Calculated properties

- ZrSSe, two-dimensional structure, cell parameters taken from SnSSe: HSE06@PBE calculated minimum direct band gap 2.388 eV
- CsPbCl2Br in P4/mmm, -2% uniaxial strain along [100]: GW (G₀W₀@PBE) calculated minimum direct band gap 2.562 eV [expt.: unstrained CsPbCl2Br (alloy, Pnma): band gap = 2.88 eV]
- trigonal SrMg$_{2}$N$_{2}$ (strontium magnesium nitride) in P$\bar{3}$m1, No. 164, (0001) biaxial strain, ε$_{∥}$ = -3.6%, ε$_{⊥}$ = 0: DFT (PBEsol) calculated minimum direct band gap 1.933 eV
- WCrO$_{6}$ (tungsten chromium oxide), two-dimensional structure: HSE06 hybrid DFT calculated minimum direct band gap 2.534 eV